PET-OMAD-S (machine-learned potential) gives MgGeN2 [R3m] an enthalpy of formation of -0.49 eV atom⁻¹.

DFT-PBE predicts that HfV2Si2 [Pbcm] has a V/N of 15.0 Å³/atom.

DFT-r2SCAN gives wurtzite InSb (-2% equibiaxial strain in (0001)) an a of 4.532 Å, a lattice parameter c of 7.683 Å, a ρ of 5.749 g/cm^3, a mean NN distance of 2.803 Å, a shortest bond length from Sb to its first coordination sphere of 2.803 Å and a first-shell Sb bond distance (max.) of 2.836 Å. When InSb (P63mc) is measured, a = 4.571, c = 7.522 Å (nanostructure, X-ray diffraction). When unstrained InSb (F-43m) is measured, the density is 5.77 g/cm³ (300 K).

PET-OMat-S (machine-learned potential) predicts that B5NP4 [Cm] (-2% [010] uniaxial strain) has a V/N of 10.3 Å³/atom.